Q: What does GFN1-xTB (tight binding) give for In3PAs2 [P63mc]?
A: The B_0 is 58 GPa.

Q: What does DFT (LDA) give for HfNb4 [Fmmm]?
A: The mean density of states in a window of roughly ±0.4 eV centred on E_F is 1.408 states/eV per atom.

Q: What does DFT (r2SCAN) give for Cd2Zn3S2Se3 [Imm2] (+1.5% equibiaxial strain in (001), other strain components zero) (remark: without LO-TO splitting)?
A: The ω_max(Γ) is 289 cm-1.

Task: estimate the r²SCAN+rVV10 result for InGaTe3 [Cmc21] (uniaxial [100] strain of +3%).
Answer: total energy per atom referenced to zero strain 4.941 meV per atom and applied uniaxial stress (σ > 0 for tension) 1.586 GPa

Q: What does MS2 give for PbTe [P63/mmc] (uniaxial [11-20] strain of -0.8%)?
A: The calculated electronic band gap is 0.0 eV.
Experiment gives unstrained PbTe (rock-salt, Fm-3m) a band gap of 0.3 eV.

Task: estimate the r²SCAN+D3(BJ) result for C2BiO3 [C2/m].
Answer: volume per atom 14 Å^3/atom

Task: estimate the DFT-PBEsol result for MnHfF6 [R-3] (remark: without LO-TO splitting).
Answer: ω_max(Γ) 640 cm-1

Q: What does hybrid DFT (HSE06) give for LiCu2AsS4 [I-42m]?
A: The c13 is 48.44 GPa, the c33 is 80.84 GPa, the c44 is 38.44 GPa, the Poisson's ratio (Hill) is 0.301, the aggregate compressional wave velocity V_P is 5.014 km s⁻¹ and the aggregate shear-wave velocity V_S is 2.676 km s⁻¹.

Task: estimate the QSGW result for ZnTe.
Answer: calculated electronic band gap 2.9 eV
As measured, it has a band gap of 2.39 eV (2 K).

Task: estimate the hybrid DFT (HSE06) result for CaFeCoP2 [I-4m2].
Answer: lowest q = 0 optical phonon frequency ν_opt (minus sign if imaginary) 219.2 cm-1

Q: What does DFT-PBEsol give for ZrRuNiMg [F-43m] (in the unit cell of ZrRuNiIn) (remark: doubtful)?
A: The maximum local spin moment is 0.000 μB and the Drude plasma energy ħω_p averaged over directions is 2.578 eV.

Task: estimate the vdW-DF3-opt1 result for AlPSnS [P3m1].
Answer: calculated electronic band gap 0.7 eV

Q: What does rVV10 give for ZrMoSe2Te2 [P2/m]?
A: The lowest q = 0 optical phonon frequency ν_opt (minus sign if imaginary) is 67.70 cm-1.

Q: What does DFT-PBEsol give for RuCo3 [R-3m]?
A: The formation enthalpy is 0.2 eV/atom.

Q: What does hybrid DFT (HSE06) give for NaS [Cmce]?
A: The calculated direct band gap is 2.992 eV.

Task: estimate the PBEsol+DMFT result for Ta4MoW [Cmmm].
Answer: largest screened d-shell local moment in the paramagnetic phase 0.044 μB, largest instantaneous d-shell magnetic moment 1.725 μB and quasiparticle mass enhancement 1/Z 1.013

Task: estimate the DFT-PBEsol result for PbCd2S3 [Imm2] (remark: doubtful).
Answer: hole conductivity effective mass (directional harmonic mean) 1.174 m_0

Task: estimate the vdW-DF3-opt1 result for MgAu2ZnIn [P3m1].
Answer: calculated electronic band gap 0.0 eV

Q: What does PBEsol+DMFT give for Ni4Zn3Al [I4/mmm]?
A: The largest screened d-shell local moment in the paramagnetic phase is 0.041 μB, the largest instantaneous d-shell magnetic moment is 0.922 μB and the quasiparticle mass enhancement 1/Z is 1.224.

Q: What does DFT (r2SCAN) give for W5Mo3 [Pm]?
A: The unit cell dimension a is 5.037 Å, the cell length b is 5.060 Å, the lattice parameter c is 5.037 Å, the crystal density is 15.61 g/cm³, the avg. NN distance r_NN is 2.594 Å and the conventional-cell β is 90.01 °.

Q: What does GFN1-xTB (tight binding) give for In4As3Sb [P3m1]?
A: The volume per atom is 30 Å^3/atom.

Task: estimate the vdW-DF3-opt2 result for Hg6SeSTe4 [C2].
Answer: electron band mass 0.48 m_0

Task: estimate the DFT (r2SCAN) result for Hg2Zn2Se3Te [Pm] (remark: doubtful: the gap is so narrow that the bands may be inverted).
Answer: hole conductivity effective mass (directional harmonic mean) 0.082 m_0

Q: What does DFT (r2SCAN) give for ScTi2InC [P4/mmm]?
A: The lowest q = 0 optical phonon frequency ν_opt (minus sign if imaginary) is 141.4 cm-1.